Crystal, Symmetry, System, Theory, Calculated band-gap energy [eV], measured
YF₃ (010), Pnma, d_slab = 6.9 Å, GGA-PBE, 7.08, -
ordered GeTe₀.₅S₀.₅, -, ultrathin sheet, PBE0@PBE, 2.23, -
TaNO, C2/m, -, PBE0@PBE, 4.23, "optical gap = 2.15 eV (roughly, at an unstated temperature)"
ZnO (100), P4₂/mnm, d_slab = 5.6 Å, WC, 1.45, "ZnO (phase not stated): band gap = 3.4 eV (intrinsic, undoped)"